MoCo2 (Immm), +1% biaxial strain in the (001) plane / PET-OMat-S (machine-learned potential) (remark: without LO-TO splitting) / top optical phonon: 218 cm⁻¹
rhombohedral Al5P2AsSb2 (R3m), -2% equibiaxial strain in (0001) / r2SCAN meta-GGA / energy relative to the unstrained cell: 9.731 meV/atom / mean in-plane stress, positive in tension: -3.291 GPa
trigonal Sr2SeH2 (P-3m1) / GGA-PBEsol / bulk modulus: 40 GPa
orthorhombic SrO4Br2 (Ccce) / rVV10 / lowest optical phonon at the zone centre (negative if imaginary): 71.11 cm⁻¹
TiWVC3 (P3m1), -0.5% biaxial strain in the (10-10) plane / GGA-PBEsol (remark: without LO-TO splitting) / top optical phonon: 693 cm⁻¹
Sr3W2O9 (R-3m) / r2SCAN+D3(BJ) (remark: doubtful) / hole mass (harmonic mean over directions): 1.494 m_e
rhombohedral VSnO2 (R-3m) / r2SCAN+rVV10 / net moment: 0.50 μB per atom
Mg3ZnSi2 (Pn-3m) / HSE06 hybrid DFT / density of states within about 0.4 eV of the Fermi level: 0.105 states/eV per atom / shear modulus (Hill average): 42.85 GPa / Young's modulus (Hill average): 104.0 GPa / highest zone-centre vibration of the computed cell: 341.4 cm⁻¹ / energy of mixing from Mg2Si and Zn2Si in the Fm-3m structure: 17.41 meV/atom / Poisson's ratio (Hill average): 0.213
Mg2Zn2S3Te (R3m), -0.75% biaxial strain in the (0001) plane / PBEsol+D3(BJ) / volume: 22.1 Å³ per atom
AlB2-type HfB2 (P6/mmm), +3% uniaxial strain along [11-20], other dimensions held / WC / density of states within about 0.2 eV of the Fermi level: 0.100 states/eV per atom
Cs3NbSeTe3 (R3m) / HSE06 hybrid DFT / theoretical smallest direct gap: 2.125 eV
wolframite-type ScTaO4 (P2/c) / PET-OMat-S (machine-learned potential) / volume: 12.0 Å³ per atom
hexagonal KCuTe (P-6m2) / GGA-PBEsol / lowest optical phonon at the zone centre (negative if imaginary): 90.82 cm⁻¹
monoclinic Mg3SOSe (Cc) / DFT-LDA (remark: doubtful: it includes the strain energy of another functional's geometry) / energy of mixing from Mg3S2Se and Mg3O2Se in the Cc structure: 43.18 meV/atom
trigonal RbCaSbCl6 (P312) / GGA-PBEsol (remark: without LO-TO splitting) / top optical phonon: 255 cm⁻¹
tetragonal Zn3SnSe4 (I-42m) / r2SCAN meta-GGA / mean electron mass: 0.35 electron masses
η-AuSn4 (Ccce) / HSE12s / volume: 25.4 Å³ per atom [expt.: AuSn4 (Aea2): volume = 24.84 Å³/atom (diffraction)]
trigonal Pd2In3 (P-3m1), [0001] axis strained uniaxially by -1.2% / HSE06 hybrid DFT (remark: doubtful: the k-mesh, or the interpolation on it, may be too coarse; without LO-TO splitting) / top optical phonon: 198 cm⁻¹
trigonal Li3O (P-31m) / HSE06 hybrid DFT / density of states within about 0.2 eV of the Fermi level: 0.066 states/eV per atom
monoclinic K3Lu3Se2S4 (C2/m) / r2SCAN meta-GGA / hole mass (harmonic mean over directions): 0.502 m_e / highest zone-centre vibration of the computed cell: 267.4 cm⁻¹ / energy of mixing from KLuSe2 and KLuS2 in the P-3m1 structure: 4.564 meV/atom
orthorhombic SrCuNiZn2 (Cmcm), lattice parameters set to SrNiAuZn2 values / GGA-PBEsol / density of states within about 0.2 eV of the Fermi level: 0.531 states/eV per atom
rhombohedral ScBiSbInO6 (R3) / r2SCAN meta-GGA / elastic constant C44: 26.59 GPa / highest zone-centre vibration of the computed cell: 692.0 cm⁻¹ / Poisson's ratio (Hill average): 0.207 / longitudinal speed of sound in a polycrystal: 3.817 km/s / transverse speed of sound in a polycrystal: 2.319 km/s / elastic Debye temperature: 310.0 K
monoclinic Zn2Hg2Se2STe (Pm) / rVV10+U / volume: 27.6 Å³ per atom
monoclinic Pb6S2TeSe3 (Cm) / PET-OMat-S (machine-learned potential) / bulk modulus: 45 GPa
monoclinic NaO (sodium peroxide) (C2/m) / DFT-LDA / theoretical band gap: 1.96 eV
orthorhombic In4BSb5 (Imm2), +1% equibiaxial strain in (001) / r2SCAN meta-GGA (remark: without LO-TO splitting) / top optical phonon: 522 cm⁻¹
hexagonal KHgBiF6 (P-6) / r2SCAN meta-GGA / shear modulus (Hill average): 24.26 GPa / Young's modulus (Hill average): 65.98 GPa / Poisson's ratio (Hill average): 0.360 / longitudinal speed of sound in a polycrystal: 3.878 km/s / transverse speed of sound in a polycrystal: 1.815 km/s
orthorhombic Ba5P4 (Cmce), +3% biaxial strain in (001), no Poisson relaxation / HSE06 hybrid DFT / theoretical smallest direct gap: 1.796 eV
tetragonal CuAuIn4 (P4/mmm) / LAK / theoretical band gap: 0.00 eV
orthorhombic CoSi (cobalt monosilicide) (Pnma) / GGA-PBEsol (remark: without LO-TO splitting) / top optical phonon: 466 cm⁻¹ [expt.: CoSi (P213): highest zone-centre phonon = 420 cm⁻¹ (single crystal, infrared reflectivity)]
tetragonal Cu2CdSiSe4 (I-42m) / HSE06 hybrid DFT / theoretical band gap: 1.54 eV
Pb2Sn2Te3Se (Cm) / PET-OMAD-S (machine-learned potential) / volume: 31.0 Å³ per atom